DFT results

## Li17MnTiTa17O36 (Cm)
DFT (r2SCAN) results
remark: the magnetic order is undecided
highest magnetic moment on any atom: 4.09 Bohr magnetons
magnetisation μ0M: 0.08 T

## AuTi15O32 (P-1, No. 2)
DFT (r2SCAN) results
remark: the magnetic order is undecided
highest magnetic moment on any atom: 0.34 Bohr magnetons
magnetisation μ0M: 0.02 T
lowest energy among non-FM spin configurations, referenced to FM: 0.0 meV per magnetic atom

## KNaBiCu4O8 (Pc)
DFT (r2SCAN) results
remark: the magnetic order is undecided
highest magnetic moment on any atom: 0.34 Bohr magnetons
magnetisation μ0M: 0.06 T
absolute value of the spin polarization at EF: 98 %
lowest energy among non-FM spin configurations, referenced to FM: -0.2 meV per magnetic atom

## Sr10CoFe4Mo5O30 (P-1, No. 2)
r²SCAN+U results
highest magnetic moment on any atom: 3.54 Bohr magnetons
magnetisation μ0M: 0.00 T
lowest energy among non-FM spin configurations, referenced to FM: -9 meV per magnetic atom

## Zr24RuW7N48 (Cm, No. 8)
DFT (r2SCAN) results
remark: the magnetic order is undecided
highest magnetic moment on any atom: 0.83 Bohr magnetons
magnetisation μ0M: 0.02 T
lowest energy among non-FM spin configurations, referenced to FM: 0.0 meV per magnetic atom

## Fe14Pd44BeSi (Pm, No. 6)
DFT (r2SCAN) results
highest magnetic moment on any atom: 3.57 Bohr magnetons
magnetisation μ0M: 0.83 T
absolute value of the spin polarization at EF: 36 %
lowest energy among non-FM spin configurations, referenced to FM: 12 meV per magnetic atom

## Mg2FeIr5B2 (P4/mbm, No. 127)
DFT (r2SCAN) results
highest magnetic moment on any atom: 3.26 Bohr magnetons
magnetisation μ0M: 0.00 T
absolute value of the spin polarization at EF: 0.00 %
lowest energy among non-FM spin configurations, referenced to FM: -26 meV per magnetic atom

## Co3NiPt4 (P4mm)
DFT (r2SCAN) results
highest magnetic moment on any atom: 2.17 Bohr magnetons
magnetisation μ0M: 0.86 T
absolute value of the spin polarization at EF: 52 %
lowest energy among non-FM spin configurations, referenced to FM: 16 meV per magnetic atom

## Ni27MnO28 (C2/m, No. 12)
r²SCAN+U results
highest magnetic moment on any atom: 4.17 Bohr magnetons
magnetisation μ0M: 0.07 T
lowest energy among non-FM spin configurations, referenced to FM: -107 meV per magnetic atom

## CrB2 (Pbam)
DFT (r2SCAN) results
highest magnetic moment on any atom: 2.77 Bohr magnetons
magnetisation μ0M: 0.00 T
absolute value of the spin polarization at EF: 0.00 %
observed: CrB2 (hexagonal C32 (AlB2-type), P6/mmm): ordered moment 0.5 μB (single crystal, for Cr, neutron scattering)

## GeV2O4 (Fd-3m, No. 227)
DFT (r2SCAN) results
highest magnetic moment on any atom: 2.07 Bohr magnetons
magnetisation μ0M: 0.00 T
lowest energy among non-FM spin configurations, referenced to FM: -338.9 meV per magnetic atom

## Cd2CoTeO6 (P2_1/c, No. 14)
r²SCAN+U results
highest magnetic moment on any atom: 2.62 Bohr magnetons
magnetisation μ0M: 0.00 T
lowest energy among non-FM spin configurations, referenced to FM: -4 meV per magnetic atom

## D03 FeCo3
DFT (r2SCAN) results
highest magnetic moment on any atom: 2.94 Bohr magnetons
magnetisation μ0M: 2.24 T
absolute value of the spin polarization at EF: 71 %
lowest energy among non-FM spin configurations, referenced to FM: 290 meV per magnetic atom

## FeNi12OsZn2 (P4/mmm, No. 123)
DFT (r2SCAN) results
highest magnetic moment on any atom: 3.19 Bohr magnetons
magnetisation μ0M: 0.72 T
absolute value of the spin polarization at EF: 34 %
lowest energy among non-FM spin configurations, referenced to FM: 12.7 meV per magnetic atom

## Mn2Ni3Sb4 (P4_2/m, No. 84)
DFT (r2SCAN) results
highest magnetic moment on any atom: 3.81 Bohr magnetons
magnetisation μ0M: 0.00 T
absolute value of the spin polarization at EF: 0.00 %
lowest energy among non-FM spin configurations, referenced to FM: -49 meV per magnetic atom

## KV15F48 (P-1, No. 2)
r²SCAN+U results
remark: the magnetic order is undecided
highest magnetic moment on any atom: 1.56 Bohr magnetons
magnetisation μ0M: 0.40 T
lowest energy among non-FM spin configurations, referenced to FM: 1 meV per magnetic atom

## Ni3Se4S2 (Pnnm)
DFT (r2SCAN) results
highest magnetic moment on any atom: 1.23 Bohr magnetons
magnetisation μ0M: 0.00 T
lowest energy among non-FM spin configurations, referenced to FM: -137 meV per magnetic atom

## LuScAl (P4mm)
DFT (r2SCAN) results
remark: the magnetic order is undecided
highest magnetic moment on any atom: 0.25 Bohr magnetons
magnetisation μ0M: 0.00 T
absolute value of the spin polarization at EF: 0.00 %
lowest energy among non-FM spin configurations, referenced to FM: -1 meV per magnetic atom

## NaAg2O4 (I4_1/a, No. 88)
DFT (r2SCAN) results
remark: the magnetic order is undecided
highest magnetic moment on any atom: 0.20 Bohr magnetons
magnetisation μ0M: 0.12 T
absolute value of the spin polarization at EF: 100 %
lowest energy among non-FM spin configurations, referenced to FM: 3 meV per magnetic atom

## Hf4TiN5 (I4/m, No. 87)
DFT (r2SCAN) results
highest magnetic moment on any atom: 0.33 Bohr magnetons
magnetisation μ0M: 0.04 T
absolute value of the spin polarization at EF: 8 %
lowest energy among non-FM spin configurations, referenced to FM: 4 meV per magnetic atom

## K2CuSiO4 (Pca2_1, No. 29)
DFT (r2SCAN) results
remark: the magnetic order is undecided
highest magnetic moment on any atom: 0.68 Bohr magnetons
magnetisation μ0M: 0.10 T
lowest energy among non-FM spin configurations, referenced to FM: 1 meV per magnetic atom

## YZrAs (P4/nmm, No. 129)
DFT (r2SCAN) results
highest magnetic moment on any atom: 0.18 Bohr magnetons
magnetisation μ0M: 0.10 T
absolute value of the spin polarization at EF: 22 %
lowest energy among non-FM spin configurations, referenced to FM: 13 meV per magnetic atom

## TiBr3 (Fddd)
r²SCAN+rVV10 results
highest magnetic moment on any atom: 0.83 Bohr magnetons
magnetisation μ0M: 0.00 T

## Li2Ni4O5 (P-3m1, No. 164)
r²SCAN+U+rVV10 results
highest magnetic moment on any atom: 1.67 Bohr magnetons
magnetisation μ0M: 0.00 T
lowest energy among non-FM spin configurations, referenced to FM: -94 meV per magnetic atom